Simulation summary

Crystal & Symmetry & System & Theory & Remark & Result & measured \\
\hline
Ru$_2$B$_3$ & No. 194 & - & LDA & - & volume 9 Å3/atom & volume 9.36 Å³/atom (diffraction) \\
Zr$_2$CuGeSi$_3$ & No. 63 & - & r²SCAN & - & heat of formation -0.6 eV per atom & - \\
Zn$_3$V$_2$O$_8$ & No. 64 & - & r2SCAN (on a learned potential's structures, which DFT didn't relax again where its forces were small, with any size correction from that potential's own relaxations) & - & interstitial H migration barrier along the lowest-energy path 0.4 eV & - \\
Pb$_6$GeO$_8$ & No. 216 & - & r2SCAN+rVV10 & - & bulk elastic modulus 36 GPa & - \\
Dion–Jacobson phase CsSr$_2$Nb$_3$O$_{10}$ & - & (001) slab & r²SCAN & - & surface energy σ 0.3 J/m² & - \\
Ba5Sb2O2 & P4/mmm & - & HSE06 & - & volume 33 Å3/atom & - \\
KLiMgTe$_2$ & No. 10 & - & r²SCAN & - & crystal density 3.43 g/cc; energy relative to competing phases -33 meV/atom; cohesive energy 2.97 eV per atom & - \\
Sc$_4$ZrN$_5$ & No. 87 & (310) slab & r²SCAN & on (310), with the saddle 0.10 eV below the gas & dissociative adsorption barrier of gas-phase NH$_3$ (r2SCAN) 0.00 eV & - \\
Y$_2$Mo$_2$C$_3$ & No. 12 & - & r²SCAN & - & crystal density 6.49 g/cc; energy relative to competing phases -58 meV/atom; cohesive energy 6.50 eV per atom; N(E$_F$) 0.22 per eV per atom & - \\
Ba$_3$VO$_6$ & No. 36 & - & r²SCAN & - & rigidity modulus 19 GPa; Young's modulus (Y) 50 GPa & - \\
CaGe3S4 & Pm & - & r2SCAN+rVV10 & - & volume 21 Å3/atom & - \\
Fe$_3$Co$_3$Si$_2$ & No. 160 & - & r²SCAN & - & rigidity modulus 126 GPa; Young's modulus (Y) 322 GPa & - \\
Ag2GeTeS2 & Cmc21 & - & r2SCAN+rVV10 & - & calculated E$_g$^dir 0.82 eV & - \\
half-Heusler ZrRhSb & - & - & r2SCAN+rVV10 & - & crystal density 8.46 g/cc; energy relative to competing phases -296 meV/atom; cohesive energy 5.96 eV per atom & - \\
In2S3 & I41/amd & (001) surface & the study of adsorption in HSE06+D4 (starting from r2SCAN's structures) & at this coverage & E$_{ads}$(H) from HSE06+D4 0.82 eV & - \\
SrCu$_2$GeSe$_4$ & No. 40 & - & HSE06 & - & calculated bandgap 1.7 eV & - \\
Cu15Al4Sn & P4/mmm & - & r²SCAN & - & rigidity modulus 46 GPa; Young's modulus (Y) 126 GPa & - \\
V6MnGe & Pm-3 & - & r²SCAN & - & maximum on-site magnetic moment 2.31 μ_B; μ$_{0M}$ 0.01 T; absolute DOS spin polarization at E$_F$ 2 %; E(lowest non-FM order) − E(FM) 85 meV per magnetic atom & - \\
Cu3 Ga2 Pr1 & Cmmm, no. 65 & - & r²SCAN & - & rigidity modulus 54 GPa; Young's modulus (Y) 138 GPa & - \\
Cu$_2$SnSeS$_2$ & No. 36 & (110) slab & r²SCAN & - & surface energy σ 0.4 J/m² & - \\
scheelite-type SrMoO$_4$ & - & - & DD-r2SCANH with spin-orbit coupling & - & calculated bandgap 6.6 eV & - \\
Al$_2$Te$_5$ & No. 12 & - & r2SCAN+rVV10 & - & magnetic moment 0.0 μ_B/atom & - \\
ZnInSbTe & No. 160 & (11$\bar{2}$0) slab & r2SCAN+rVV10 & - & ionization potential (IP) 5.0 eV & - \\
Cu$_6$ZnGe & No. 187 & (30$\bar{3}$1) slab & r²SCAN & - & surface energy σ 1.3 J/m² & - \\
ZnIn$_2$SnO$_6$ & No. 146 & $\mathrm{Zn_{Sn}}$ center & the study of a defect (r2SCAN, against HSE06's band edges) & - & formation energy of the defect with the Fermi level at mid-gap, under growth conditions that favour it 3.13 eV & - \\
wurtz-stannite Cu$_2$MgSiSe$_4$ & - & - & r2SCAN+rVV10, averaged at 300 K & - & ⟨m$_h$*⟩ 0.88 m₀ & - \\
MgP$_2$O$_6$ & No. 15 & - & HSE06 & - & calculated bandgap 7.8 eV & - \\
GeAs$_2$Se$_4$ & No. 166 & $\mathrm{V_{As}}^{×}$ center, As-rich & r2SCAN+rVV10 & - & ΔE$_f$ 0.3 eV & - \\
Cu$_2$NiTeO$_6$ & No. 24 & - & r2SCAN+U & - & crystal density 6.24 g/cc; energy relative to competing phases 15 meV/atom & - \\
CuMnO$_3$ & No. 2 & - & r²SCAN & - & bulk elastic modulus 179 GPa & - \\
GdICl$_2$ & No. 11 & - & HSE06 & - & calculated bandgap 3.5 eV & - \\
PdTe$_7$Se$_{32}$ & No. 1 & - & r2SCAN+rVV10 & - & volume 31 Å3/atom & - \\